1. BaAu2Sn in P63/mmc, In substituting for Sn, 1 in 8: MACE-MPA-0 (machine-learned potential) ΔE<sub>sub</sub> 0.05 eV
2. NdY<sub>3</sub>S<sub>6</sub> in #11: SOGGA maximum local spin moment 2.898 Bohr magnetons
3. (100) Pt<sub>2</sub>Ag<sub>5</sub> surface in #12, 8.9 Å thick: r²SCAN+rVV10 (remark: doubtful) density of states within about 0.2 eV of the Fermi energy 0.275 states/eV per atom
4. MgHfAs in #69: HSE06 V/N 20.2 Å^3/atom
5. Cu<sub>4</sub>MnSi<sub>2</sub>S<sub>7</sub> in #1: GGA-PBEsol maximum local spin moment 4.014 Bohr magnetons
6. Cr<sub>2</sub>Ta<sub>2</sub>C<sub>3</sub> in #2, Zr<sub>Ta</sub> defect, substitution level 1/10: PET-OMAD-S (machine-learned potential) ΔE<sub>sub</sub> -0.63 eV
7. Ca<sub>2</sub>CrN<sub>3</sub> in #2: r²SCAN V/N 13.6 Å^3/atom [lab value: volume 13.78 Å³/atom (173 K, diffraction)]
8. TiAl3-type TaPd<sub>3</sub>, Ir<sub>Ta</sub> defect, substitution level 1/9: MS-PBEl (remark: doubtful: it includes the strain energy of another functional's geometry) ΔE<sub>sub</sub> 2.46 eV
9. (010) RuSb surface in #62, 5.7 Å thick: GGA-PBEsol mean distance to the closest neighbouring atom 2.594 Å, vertical distance between the film's topmost and bottommost nuclei 3.721 Å, separation of the closest pair of atoms 2.578 Å
10. (100) RbIn<sub>4</sub>I<sub>5</sub> surface in #87, 10.9 Å thick: PET-OMAD-S (machine-learned potential) surface formation energy 0.10 J/m²
11. CdAl<sub>4</sub>Sb<sub>2</sub>As<sub>2</sub>Se in #6: B1WC median optical transition energy E<sub>med</sub> 4.786 eV
12. TiRhCuSn in #216: HISS+SOC calculated smallest direct gap 1.582 eV
13. HfSnPtS<sub>2</sub>Se<sub>4</sub> in #8: LDA calculated band-gap energy 0.77 eV
14. Mo3VS2Se6 in Pm: rev-vdW-DF2 density of states within about 0.4 eV of the Fermi energy 0.322 states/eV per atom
15. Pb5S3Te2 in R-3m: GGA-PBEsol incompressibility 53 GPa
16. VS2N3Cl2 in P-1: M05 calculated band-gap energy 2.38 eV
17. CsAuSe3 in C2/c: GGA-PBEsol calculated smallest direct gap 1.034 eV
18. (101) L10 VRh surface, 6.5 Å thick: HSE06 (remark: doubtful: it includes the strain energy of another functional's geometry) surface formation energy 2.59 J/m²
19. Ca<sub>3</sub>Mg<sub>5</sub>C<sub>16</sub> in #69: HSE06 average nearest-neighbor distance around Ca (CN = 2) 2.512 Å
20. (11-20) MnFe surface in #187, 6.1 Å thick: GGA-PBEsol (remark: doubtful) net magnetic moment μ 0.82 Bohr magnetons per atom
21. MnFe2Pt8 in C2/m: r²SCAN separation of the closest pair of atoms 2.642 Å
22. (100) CaSn<sub>2</sub>Te<sub>3</sub> surface in #71, 11.2 Å thick: LDA (remark: doubtful: it includes the strain energy of another functional's geometry) surface formation energy 0.53 J/m²
23. Ti2IrAl8 in P4/mmm: PBEsol+D3(BJ)-ATM density of states within about 0.4 eV of the Fermi energy 0.459 states/eV per atom
24. Cu<sub>2</sub>HgSiSe<sub>2</sub>Te<sub>2</sub> in #42: PET-OMat-S (machine-learned potential) incompressibility 51 GPa
25. MgPd<sub>9</sub>Cu<sub>2</sub> in #123, neutral Mg<sub>Pd</sub> defect (site 1 of 4), cell size N<sub>atoms</sub> = 48: r²SCAN density of states within about 0.4 eV of the Fermi energy 0.800 states/eV per atom
26. Mg3LaAl8 in P3m1: GGA-PBEsol ΔE<sub>f</sub> -0.14 eV per atom
27. B-type Sc2O3 in C2/m, Cu substituting for Sc (site 2 of 3), 1 in 12: HSE06 (remark: doubtful: the result may have an error that comes from the set-up or the analysis) mean dopant–neighbour distance over the 6 closest atoms 2.158 Å
28. TiFePt2 in I4/mmm, (100) surface, 3.8 Å film: GGA-PBEsol (remark: doubtful) surface formation energy 2.58 J/m²
29. Hf<sub>3</sub>Zr<sub>3</sub>ZnBi<sub>2</sub> in #157, Sn<sub>Bi</sub> defect, substitution level 1/12: GGA-PBEsol density of states within about 0.4 eV of the Fermi energy 0.635 states/eV per atom
30. RbLiCuAs in #11: PET-MAD-S 1.6 (machine-learned potential) incompressibility 26 GPa
31. PdCu<sub>3</sub>N in #221, As<sub>N</sub> defect, substitution level 1/7: r²SCAN density of states within about 0.4 eV of the Fermi energy 0.117 states/eV per atom
32. Cd<sub>2</sub>Hg<sub>2</sub>Se<sub>3</sub>Te in #1: HSE06 calculated maximum bandgap in the neighbourhood of the Fermi energy 0.398 eV, calculated occupied-unoccupied gap 0.398 eV